Simulation summary

formula, symmetry, system, method, remark, volume per atom [Å³ per atom], experimental value
BaLaCuO₄, I4mm, +3% biaxial strain parallel to (001), hybrid DFT (HSE06), doubtful: it relaxed to a cell whose proportions differ from the given one's by over 8%, 14.3, -
h-boron nitride, P6₃/mmc, -, rVV10, -, 9.1, volume = 9.04 Å³/atom (diffraction)
Cu₂Au₂Ag, C2/c, -, hybrid DFT (HSE06), -, 15.5, -
MgYInSiO6, R3, -, hybrid DFT (HSE06), -, 10.3, -
Ga₂AlBSb₄, P3m1, -, hybrid DFT (HSE06), -, 26.2, -
Rh₂PtAl₃, P4/mmm, -, LAK, -, 13.9, -
TiCuAl₅, P4/mmm, -, DFT (r2SCAN), -, 15.7, -
ZrIn2, Fddd, -, DFT (PBEsol), -, 22.4, -